First-principles data

Task: estimate the HSE06 hybrid DFT result for a nanosheet of ZrS2Br2.
Answer: calculated widest gap near the Fermi level 2.517 eV and calculated gap between filled and empty levels 2.517 eV

Task: estimate the HSE06 hybrid DFT result for the Ca(Cu) defect in stannite-type Cu2ZnSiTe4 (sublattice concentration 1/8).
Answer: calculated widest gap near the Fermi level 0.906 eV and calculated gap between filled and empty levels 0.000 eV
Experiment gives undoped Cu2ZnSiTe4 (tetragonal, I-42m) a band gap of 1.47 eV.

Q: What does GW (G0W0@PBEsol) give for the Nb(V) defect in ScAgV2O7 (C2, no. 5) (sublattice concentration 1/6)?
A: The calculated widest gap near the Fermi level is 4.382 eV and the calculated gap between filled and empty levels is 4.382 eV.

Task: estimate the PBE0 result for the Sn(In) defect in ordered In0.25Al0.75P (P-4m2, no. 115) (sublattice concentration 1/4) (remark: doubtful: differences from other cells or methods may come from unequal k-meshes, smearings or other settings).
Answer: calculated widest gap near the Fermi level 2.284 eV, net spin moment of the cell 0.000 μB and largest spin moment on one atom 0.000 μB

Q: What does HSE06 hybrid DFT give for a neutral Pb interstitial in Pb2Ti4O9F2 (C2/m) (34-atom cell)?
A: The calculated widest gap near the Fermi level is 2.675 eV and the calculated gap between filled and empty levels is 0.203 eV.
When undoped Pb2Ti4O9F2 (C2/m) is measured, the band gap is 3.0 eV (powder, UV-visible diffuse reflectance).

Q: What does HSE06 hybrid DFT give for the Sn(In) defect (site 1 of 4) in In4GaAl2N7 (Cm, no. 8) (sublattice concentration 1/8)?
A: The calculated widest gap near the Fermi level is 1.268 eV and the calculated gap between filled and empty levels is 0.000 eV.

Q: What does HSE06 hybrid DFT give for the Li(Ga) defect (site 2 of 3) in Ga7Te10 (R32, no. 155) (sublattice concentration 1/14)?
A: The calculated widest gap near the Fermi level is 1.650 eV and the calculated gap between filled and empty levels is 1.650 eV.

Q: What does HSE06 hybrid DFT give for the Pb(Ga) defect (site 2 of 6) in Ga6AlSb7 (Cm, no. 8) (sublattice concentration 1/18)?
A: The calculated widest gap near the Fermi level is 0.373 eV and the calculated gap between filled and empty levels is 0.000 eV.